Calculated properties

* Ti<sub>9</sub>Co<sub>2</sub>P<sub>4</sub> (P4/mbm): PBE unit-cell parameter a 11.27 Å, cell parameter along the c axis 3.418 Å
* L12 Ni<sub>3</sub>Ge (Pm-3m): PBEsol unit-cell parameter a 3.526 Å, theoretical density 9.422 g/cc, mean NN distance 2.493 Å, minimum first-shell coordination distance d<sub>min</sub> of Ni 2.493 Å, distance from Ni to its farthest first-shell neighbor 2.493 Å; vs experiment: a = 3.57 Å (ordered Cu3Au type)
* CsBa<sub>2</sub>V<sub>3</sub>O<sub>10</sub> (P4/mmm): PBE+U unit-cell parameter a 3.801 Å, cell parameter along the c axis 16.05 Å
* Ti<sub>2</sub>HfCN<sub>2</sub> (P3m1), biaxial ε<sub>∥</sub> = -1.2%, (0001) plane: PBEsol unit-cell parameter a 3.045 Å, cell parameter along the c axis 7.547 Å, theoretical density 8.609 g/cc, mean NN distance 2.139 Å, minimum first-shell coordination distance d<sub>min</sub> of C 2.134 Å, distance from C to its farthest first-shell neighbor 2.213 Å
* WC-type niobium(III) nitride: PBE unit-cell parameter a 2.961 Å, cell parameter along the c axis 2.882 Å, theoretical density 8.111 g/cc, mean NN distance 2.236 Å, closest interatomic contact involving niobium 2.236 Å; vs experiment: a = 2.94, c = 2.79 Å (diffraction); NbN (NaCl type, Fm-3m): density 8.371 g/cm³ (298 K, theoretical, from lattice constants)
* Ru2Br3I3 (Amm2), +2.4% biaxial strain in the (100) plane: PBE+D3(BJ) unit-cell parameter a 5.946 Å, unit cell dimension b 11.75 Å, cell parameter along the c axis 6.829 Å, theoretical density 5.724 g/cc, mean NN distance 2.582 Å, minimum first-shell coordination distance d<sub>min</sub> of Ru 2.539 Å
* SiGe<sub>3</sub> (P-4m2), biaxial ε<sub>∥</sub> = +1.2%, (001) plane: PBEsol unit-cell parameter a 4.025 Å, cell parameter along the c axis 5.555 Å, theoretical density 4.538 g/cc, mean NN distance 2.436 Å, minimum first-shell coordination distance d<sub>min</sub> of Ge 2.427 Å, distance from Ge to its farthest first-shell neighbor 2.464 Å
* Tb<sub>3</sub>NiAlS<sub>7</sub> (P6<sub>3</sub>): PBE unit-cell parameter a 9.581 Å, cell parameter along the c axis 6.173 Å